Simulation summary

HgZn2Te3 (C222_1) | PET-OMat-S (machine-learned potential) (remark: without LO-TO splitting) | highest zone-center phonon 173 cm⁻¹
Sn2Ge2Se3Te (Pm), +4.5% axial strain in the [010] direction | r2SCAN+rVV10 | volume 27.2 Å³ per atom
ZrAgCd2 (P4/mmm) | HSE06 (remark: doubtful: it includes the strain energy of another functional's geometry) | formation energy 0.01 eV per atom
tetragonal KN3 (I4/mcm) | r²SCAN | volume 16.3 Å³ per atom; vs experiment: volume 16.62 Å³/atom (diffraction)